DFT results

HSE06+D3 predicts that Cu4TeI2 (R3m) (no spin) has a calculated minimum vertical gap between the valence and conduction bands of 1.38 eV and a mass density of 6.77 g/cm³.

hybrid DFT (HSE06) gives Hg3MoO6 (R-3) a calculated minimum vertical gap between the valence and conduction bands of 1.46 eV.

hybrid DFT (HSE06) gives CsZnP (P6_3/mmc) a calculated minimum vertical gap between the valence and conduction bands of 1.48 eV.

r2SCAN+rVV10 predicts that BPSe2S2 (P1) has a calculated minimum vertical gap between the valence and conduction bands of 2.30 eV.

hybrid DFT (HSE06) gives PbThI6 (P-31c) a calculated minimum vertical gap between the valence and conduction bands of 3.21 eV.

hybrid DFT (HSE06) predicts that Li2WS4 (I-42m) has a calculated minimum vertical gap between the valence and conduction bands of 2.98 eV.

hybrid DFT (HSE06) gives Li3GaO3 (P-31m) a calculated minimum vertical gap between the valence and conduction bands of 5.28 eV.

hybrid DFT (HSE06) gives defect chalcopyrite HgIn2Se4 a calculated minimum vertical gap between the valence and conduction bands of 1.47 eV. When it is measured, the band gap is 1.45 eV.

hybrid DFT (HSE06) predicts that tetragonal LiErO2 (remark: 4f levels left out) has a calculated minimum vertical gap between the valence and conduction bands of 6.04 eV.

hybrid DFT (HSE06) gives ZnPdCl4 (C2/c) a calculated minimum vertical gap between the valence and conduction bands of 3.17 eV.

hybrid DFT (HSE06) predicts that RaZnOTe (Cmcm) has a calculated minimum vertical gap between the valence and conduction bands of 2.28 eV.

DFT (r2SCAN) predicts that rhombohedral NdOF (R-3m) (remark: 4f levels left out) has a calculated minimum vertical gap between the valence and conduction bands of 4.94 eV.